Computed values

- L11 PtPd: rev-vdW-DF2 average volume per atom 15 Å^3/atom
- BaSrNi2Si2 (P4mm, tetragonal): vdW-DF3-opt2 average volume per atom 24 Å^3/atom
- W2HfSi2C5 (P3m1): hybrid DFT (HSE06) average volume per atom 12 Å^3/atom
- Ba2SnGeO6 (P21): DFT (r2SCAN) average volume per atom 18 Å^3/atom
- CaAsPN4 (Cc, monoclinic): BEEF-vdW average volume per atom 13 Å^3/atom
- BeCdZnTe2Se (C2, monoclinic): DFT (PBEsol) average volume per atom 26 Å^3/atom
- Pb3ZnSe2Te2 (R3m, rhombohedral): GFN1-xTB (tight binding) average volume per atom 27 Å^3/atom
- TlAgTe (P-6m2, hexagonal): PET-MAD-S 1.6 (machine-learned potential) average volume per atom 31 Å^3/atom [experimental value: TlAgTe (Pnma): volume = 27.44 Å³/atom (diffraction)]
- SrZrAs2O8 (C2/m, monoclinic): SevenNet-l3i5 (machine-learned potential) average volume per atom 16 Å^3/atom
- BaSrNb2O6 (Fm-3m, cubic), at 7.5 GPa: r²SCAN+rVV10 average volume per atom 13 Å^3/atom
- Pt2PdSn (P4/mmm, tetragonal): SOGGA average volume per atom 16 Å^3/atom
- Ag7Si (Fm-3m, cubic): WC average volume per atom 16 Å^3/atom
- LaAu4 (I4/mmm, tetragonal): PET-OMat-S (machine-learned potential) average volume per atom 22 Å^3/atom
- Hf2C (P-3m1, trigonal): DFT (PBEsol) average volume per atom 16 Å^3/atom
- barium zinc oxide (P3_121, trigonal): SevenNet-l3i5 (machine-learned potential) average volume per atom 18 Å^3/atom [experimental value: volume = 17.00 Å³/atom (diffraction)]
- Sc3Tl2InTe6 (C2/m): PET-MAD-S 1.6 (machine-learned potential) average volume per atom 31 Å^3/atom